First-principles data

Crystal & Space group & System & experiment & Method & Result \\
\hline
BeZrC & P$\bar{6}$m2 & - & - & r2SCAN & formation energy from the elements -0.67 eV per atom \\
Pd$_{2}$Cs$_{3}$Ge$_{2}$Br & Cmcm & - & - & r2SCAN+rVV10, from the Fermi surface & average plasma frequency ω$_{p}$ 2.51 eV \\
Li$_{2}$RbBr$_{3}$ & Immm & - & - & r2SCAN+rVV10 & magnetic moment 0.00 μ_B/atom \\
thallium orthosilicate & P4$_{2}$/n & - & - & r2SCAN & atomic volume 22.2 Å³/atom \\
NaCuO2 & Cmcm & - & - & r2SCAN & magnetic moment 0.00 μ_B/atom \\
HgAsO$_{3}$ & P$\bar{3}$1m & - & - & an independent-particle absorption spectrum (r2SCAN, shifted to HSE06's gap) & birefringence at 589 nm 0.348; real refractive index (589 nm) 2.09; calculated blueshift of the optical absorption onset from the electronic band gap 0.36 eV \\
CdWAs$_{2}$ & P$\bar{6}$m2 & - & - & r2SCAN & atomic volume 21.2 Å³/atom \\
zirconium dioxide & Pbcn & - & ZrO2 (P21/c): volume = 11.72 Å³/atom (diffraction) & r2SCAN & atomic volume 12.4 Å³/atom \\
BiPb$_{3}$LiO$_{5}$ & Cm & - & - & r2SCAN, on the structure from HSE06, of the electrons alone, at long wavelengths & r2SCAN refractive index 2.087; birefringence Δn (r2SCAN) 0.183 \\
Ba$_{2}$SeCl$_{2}$ & I4/mmm & - & - & HSE06 & calculated electronic band gap 2.31 eV \\
CdCs$_{2}$I$_{2}$Cl$_{2}$ & I4/mmm & - & - & r2SCAN+rVV10 & ω$_{max}$(Γ) without LO-TO splitting 188 1/cm; strongest IR peak intensity normalized to the sum of all IR intensities 35 %; IR intensity of the strongest mode 244 km/mol per formula unit; ΣI_IR/V (all modes) 2.65 km/mol per Å³ \\
Pd$_{3}$Li$_{2}$H$_{3}$ & I4/mmm & - & - & anisotropic Eliashberg theory in r2SCAN & anisotropic Eliashberg T$_{c}$ (r2SCAN) 6.3 K \\
ZnMg$_{3}$Sr & P4/nmm & - & - & PBEsol & formation energy from the elements -0.10 eV per atom \\
RhRuCaP$_{2}$ & P4/nmm & - & - & r2SCAN & formation energy from the elements -1.03 eV per atom \\
CuNaS & P$\bar{6}$m2 & - & - & r2SCAN+rVV10 with independent particles and HSE06's gap & ε$_{∞}$ (IPA) 5.89; polarization-dependent absorption edge shift 2.16 eV; theoretical maximum solar cell efficiency for a film 500 nm thick 27.6 %; abs. coeff. (589 nm) 6.58 per μm \\
ZnBeNb & Imma & - & - & PBE & atomic volume 13.3 Å³/atom \\
Co2ReN3 & P4/mmm & - & - & r2SCAN & formation energy from the elements 0.31 eV per atom \\
Y$_{3}$Te$_{4}$ & Pm$\bar{3}$m & - & - & linear response in PBEsol & λ 0.25 \\
KNbB2O6 & Pna21 & - & - & r2SCAN+rVV10 & formation energy from the elements -2.73 eV per atom \\
alpha-chromium oxyhydroxide & R3m & - & - & HSE06+D3 & largest atom-resolved magnetic moment 2.43 μB; net magnetization 0.00 T; energetic preference for ferromagnetism over the lowest-lying alternative ordering -11 meV per magnetic atom \\
indium(III) sulfide & P$\bar{3}$m1 & - & - & r2SCAN, averaged at 300 K & ⟨m$_{h}$*⟩ 3.56 m₀ \\
Ta$_{4}$Sr$_{5}$O$_{15}$ & P$\bar{3}$c1 & - & - & r2SCAN & formation energy from the elements -3.33 eV per atom \\
SnZn$_{2}$Au$_{2}$ & I4/mmm & wavelength: 633, thickness: 10 & - & PBEsol, for the best-conducting or the mean polarisation & lowest plasmon resonance energy (max-conductivity or avg. polarization) 10.40 eV \\
RbB$_{2}$F$_{7}$ & C2 & - & - & PBE0 & magnetic moment 0.00 μ_B/atom \\